Computed values

At the r²SCAN+D4 level, alpha-quartz silicon(IV) oxide (biaxial ε<sub>∥</sub> = -1%, (0001) plane) shows a calculated bandgap of 6.67 eV. In experiments on unstrained SiO2 (quartz, P3121), the band gap is 9.0 eV (approximate).

According to GGA-PBEsol, Nb3Ru4Al [Cmmm] has a calculated bandgap of 0.00 eV.

At the GGA-PBEsol level, CuLa<sub>2</sub>PdZn<sub>4</sub> [Amm2] shows a calculated bandgap of 0.00 eV.

At the HSE level, Y2ZnIn [P4/mmm] (+1.2% uniaxial strain along [001]) shows a calculated bandgap of 0.00 eV.

According to GGA-PBEsol, CaYZn [I4mm] has a calculated bandgap of 0.00 eV.

According to r²SCAN, BiGaO<sub>3</sub> [Cm] ((001)-plane biaxial strain: +2%, cell clamped out of plane) has a calculated bandgap of 2.76 eV.

According to DD-r²SCANH, wurtzite ZnO [P63mc] (+1.6% biaxial strain in the (10-10) plane) has a calculated bandgap of 2.61 eV. Experimentally, unstrained ZnO (P63mc) has a band gap of 3.2 eV (300 K).

At the evGW@r²SCAN level, K3GeSe3 [C2/m] shows a calculated bandgap of 4.13 eV.

At the HSE level, chromium disilicide [Fddd] (biaxial ε<sub>∥</sub> = +1%, (001) plane) shows a calculated bandgap of 0.75 eV. Measurements on unstrained CrSi2 (C40 hexagonal, P6222) find a band gap of 0.35 eV (indirect).

According to GGA-PBEsol, tetragonal lanthanum orthoniobate has a calculated bandgap of 4.14 eV. Measurements on LaNbO4 (C2/c) find an optical gap of 4.35 eV (from a fit that allows for excitons, at an unstated temperature, by diffuse reflectance, on a powder).

According to r²SCAN+D3(BJ), N<sub>2</sub>O<sub>2</sub>Te<sub>3</sub> [C2/c] has a calculated bandgap of 0.00 eV.

According to HSE, O<sub>4</sub>PtTi [I4<sub>1</sub>md] has a calculated bandgap of 2.34 eV.

According to M06-SX, HNaSeZn [R-3m] ((11-20)-plane biaxial strain: +1.5%, cell clamped out of plane) has a calculated bandgap of 3.57 eV.

At the HSE level, Cu2Al2Te3S [C2] shows a calculated bandgap of 2.10 eV.

At the DD-RSH-CAM level, BaCdOPo [P6<sub>3</sub>mc] (remark: doubtful: the k-mesh, or the interpolation on it, may be too coarse) shows a calculated bandgap of 1.59 eV.

At the r²SCAN level, Mg2Pd3Sb [P-3m1] (+1.2% biaxial strain in the (0001) plane) shows a calculated bandgap of 0.00 eV.

At the HSE level, PRbSSe<sub>2</sub> [Immm] shows a calculated bandgap of 2.26 eV.

According to HSE, AgGaIn<sub>2</sub> [Cm] (in the unit cell of AgIn<sub>2</sub>Sn) has a calculated bandgap of 0.00 eV.

At the HSE level, AlGaSrTe<sub>4</sub> [P4/nbm] shows a calculated bandgap of 1.43 eV.

At the HSE level, CaAgSb [P63mc] shows a calculated bandgap of 0.58 eV.

According to HSE12, In<sub>2</sub>Pd<sub>3</sub> [P-3m1] has a calculated bandgap of 0.00 eV.

At the HISS level, ordered Mg<sub>0.25</sub>Hg<sub>0.75</sub>Se<sub>0.25</sub>Te<sub>0.75</sub> [R3m] ((0001)-plane biaxial strain: +1.6%, cell clamped out of plane) shows a calculated bandgap of 0.47 eV.

At the HSE level, ordered Mg<sub>0.25</sub>Hg<sub>0.25</sub>Zn<sub>0.5</sub>Se [P-4m2] (biaxial ε<sub>∥</sub> = -3%, (001) plane) shows a calculated bandgap of 1.64 eV.

According to HSE, beryllium peroxide [Pa-3] ((001)-plane biaxial strain: +2%, cell clamped out of plane) has a calculated bandgap of 6.37 eV.

According to BLYP, SnGe4 [R3m] (at 6 GPa) has a calculated bandgap of 0.00 eV.

According to OFR2, BaCuSn [P-6m2] has a calculated bandgap of 0.00 eV.

According to DFT-LDA, BaSrAuAs [F-43m] (on the lattice of BaSrAuSb) has a calculated bandgap of 0.44 eV.

According to HSE, O<sub>6</sub>PdPt<sub>2</sub>Sr [Cmmm] ((100)-plane biaxial strain: +4.5%, cell clamped out of plane) (remark: doubtful) has a calculated bandgap of 1.13 eV.

According to HSEsol, HfZr2TiO8 [I-42m] (+1% biaxial strain in the (001) plane) has a calculated bandgap of 5.15 eV.

According to DD-RSH-CAM, cesium bisulfide [P2<sub>1</sub>/m] (biaxial ε<sub>∥</sub> = -0.5%, (010) plane) has a calculated bandgap of 6.02 eV.

According to HSE, AgIn<sub>2</sub>LiSe<sub>3</sub>Te [P1] has a calculated bandgap of 1.69 eV.

At the r²SCANh level, rock-salt aluminium nitride (P = 10 GPa) (remark: doubtful: the step to a band edge, which was taken from another method's bands, may not hold here) shows a calculated bandgap of 6.66 eV. In experiments on AlN (adamantine, P63mc) at ambient pressure, the band gap is 6.2 eV (300 K).